DFT results

crystal & space group & case & method & remark & result & experimental value \\
\hline
Mg3ZnPb2S4Se2 & P1 & - & r2SCAN-L & - & CBM effective mass 0.63 m0 & - \\
ZrFeRu4 & F-43m & - & DFT (r2SCAN) & - & density 9.761 g/cm^3; mean distance to the closest neighbouring atom 2.688 Å; a-axis length 7.212 Å; average Ru-site bond length (6 nearest neighbors) 2.550 Å & - \\
CSe2 & P42/mnm & at 3 GPa & DD-RSH-CAM & - & calculated min. direct gap 2.843 eV & - \\
C11H15CuCl2N2O2 & P1, #1 & - & GW (G0W0@r2SCAN) & - & calculated min. direct gap 2.633 eV & - \\
Fe3Co3Cu4 & P3m1, #156 & - & vdW-DF2 & - & calculated electronic band gap 0.00 eV & - \\
Ru4Ni5 & I4/m, #87 & - & DFT (r2SCAN) & - & magnetic moment per atom 0.45 μB per atom & - \\
Y6ScAlN8 & P2/m, #10 & - & r2SCAN-L & - & onset of the high-absorption region (α ≥ 10/μm) 1.469 eV; reflectance (589 nm) 28.13 %; real refractive index (589 nm) 2.972; k at 589 nm 0.874; real refractive index (193 nm) 2.508; k at 193 nm 1.416 & - \\
UPd2Al3 & P6/mmm & - & PET-OMat-S (machine-learned potential) & not the ground state & K_0 118 GPa & bulk modulus 159 GPa (powder, 295 K, synchrotron XRD in diamond anvil cell) \\
Fe6InGaB & P-6 & no spin & r2SCAN+rVV10 & - & DOS within ~0.2 eV of E_F 1.776 states/eV per atom; energy relative to the ferromagnetically initialized state 940.4 meV per Fe atom & - \\
2H-LiTaS2 & - & [1-100] axis strained by -1.5%, remaining dimensions unchanged & DFT (r2SCAN) & - & mean distance to the closest neighbouring atom 2.489 Å; shortest S nearest-neighbour distance 2.479 Å; maximum first-shell S–neighbour separation r_max 2.531 Å & - \\
ZrNbMo2Cr4C4 & I4mm, #107 & under 5 GPa & HISS & - & calculated electronic band gap 0.00 eV & - \\
Si3GeC6 & Cm & -1.2% uniaxial strain along [100] & hybrid DFT (HSE06) & - & calculated min. direct gap 2.011 eV; median optical transition energy 8.087 eV & - \\
C6H9BF3NO & P21/c, #14 & - & optPBE-vdW & doubtful: the cell isn't fully relaxed & ΔH_f -0.79 eV/atom & - \\
BeRuSi & I4mm, #107 & - & DFT (PBEsol) & - & shear modulus (VRH average) 175.4 GPa; Young's modulus (Voigt–Reuss–Hill average) 419.0 GPa; C11 419.7 GPa; C12 128.6 GPa; C13 115.2 GPa; C33 504.2 GPa & - \\
LaAgO3 & Pm-3m, #221 & keeping the LaCuO3 lattice & DFT (r2SCAN) & - & DOS within ~0.2 eV of E_F 0.139 states/eV per atom & - \\
PbCd4S5 & Imm2 & - & PBEsol+D3(BJ) & - & harmonic average of the effective mass of holes over crystal directions 2.020 m0 & - \\
WMo3Se3Te5 & P3m1, #156 & (0001) in-plane biaxial strain of -1.5% & HSE03 & - & calculated min. direct gap 1.192 eV & - \\
VMoNi4 & Pmmn, #59 & - & DFT (r2SCAN) & - & atomic volume 11.6 Å³/atom & - \\
Ge4SeTe3 & Pm, #6 & under 2 GPa & DFT (PBEsol) & - & atomic volume 24.2 Å³/atom & - \\
Mg8Ag6AlSn & I4/mmm, #139 & - & DFT (LDA) & - & DOS within ~0.4 eV of E_F 0.312 states/eV per atom & - \\
Cd4ZnS5 & I-4m2, #119 & (001) in-plane biaxial strain of -2.4% & rSCAN & doubtful & k at 589 nm 0.231 & - \\
half-Heusler TiNiGe & F-43m, #216 & [111] axis strained by +2.4%, remaining dimensions unchanged & HLE16 & - & harmonic average of the effective mass of holes over crystal directions 1.082 m0 & - \\
Li2HgGeS2Se2 & Fmm2 & on the lattice of Li2HgSiS2Se2 & DFT (r2SCAN) & - & K_0 45 GPa & - \\
BaLu2PdO5 & P4/mbm, #127 & - & DFT (PBEsol) & - & atomic volume 13.2 Å³/atom & - \\